Simulation summary

According to r²SCAN, V2PdSi2 (P4/mbm) has a length of lattice vector a of 6.257 Å, a c-axis length of 3.404 Å, a crystallographic density Dx of 6.590 g/cm3, a mean nearest-neighbour (NN) spacing of 2.401 Å, a shortest bond length from Pd to its first coordination sphere of 2.450 Å and a first-shell Pd bond distance (max.) of 2.450 Å.

According to HSE, BaS (Pm-3m) has a length of lattice vector a of 3.820 Å, a crystallographic density Dx of 5.045 g/cm3, a mean nearest-neighbour (NN) spacing of 3.308 Å, a shortest bond length from S to its first coordination sphere of 3.308 Å and a first-shell S bond distance (max.) of 3.308 Å. Measurements on BaS (phase not stated) find a density of 4.25 g/cm³ (cubic).

At the r²SCAN+rVV10 level, NbMo3SSe7 (P3m1) (+0.8% biaxial strain in the (0001) plane) shows a length of lattice vector a of 3.354 Å, a c-axis length of 25.79 Å, a crystallographic density Dx of 6.381 g/cm3, a mean nearest-neighbour (NN) spacing of 2.532 Å, a shortest bond length from Nb to its first coordination sphere of 2.576 Å and a first-shell Nb bond distance (max.) of 2.578 Å.

According to HSE06+D3, Cl (Cmce) (at 3 GPa) has a length of lattice vector a of 5.962 Å, a lattice parameter b of 4.009 Å, a c-axis length of 7.947 Å, a crystallographic density Dx of 2.479 g/cm3, a mean nearest-neighbour (NN) spacing of 1.970 Å and a shortest bond length from Cl to its first coordination sphere of 1.970 Å. In experiments on Cl2 (Cmce), a = 6.145, b = 4.395, c = 8.154 Å (22 K, neutron powder profile refinement, on the paper's own axes). In experiments on Cl2 (solid, Cmce) at ambient pressure, the density is 2.09 g/cm³ (113 K, macroscopic).

According to HSE, Li2UO4 (I4/mmm) has a length of lattice vector a of 4.343 Å, a c-axis length of 10.21 Å, a crystallographic density Dx of 5.450 g/cm3 and a mean nearest-neighbour (NN) spacing of 1.926 Å.

According to r²SCAN+D3(BJ), C6H4Br2O2S (Pc) (+2% biaxial strain in the (001) plane) has a length of lattice vector a of 4.045 Å, a lattice parameter b of 11.36 Å, a c-axis length of 9.693 Å, a crystallographic density Dx of 2.384 g/cm3, a mean nearest-neighbour (NN) spacing of 1.342 Å and a shortest bond length from S to its first coordination sphere of 1.724 Å.

According to r²SCAN, MoCr2Ge (Ama2) has a length of lattice vector a of 4.658 Å, a lattice parameter b of 6.659 Å, a c-axis length of 6.670 Å, a crystallographic density Dx of 8.751 g/cm3, a mean nearest-neighbour (NN) spacing of 2.394 Å and a shortest bond length from Cr to its first coordination sphere of 2.329 Å.

According to r²SCAN, AuAlTi2O6 (P4/mmm) (at 3 GPa) has a length of lattice vector a of 3.790 Å, a c-axis length of 7.536 Å, a crystallographic density Dx of 6.377 g/cm3, a mean nearest-neighbour (NN) spacing of 2.015 Å, a shortest bond length from Al to its first coordination sphere of 2.381 Å and a first-shell Al bond distance (max.) of 2.680 Å.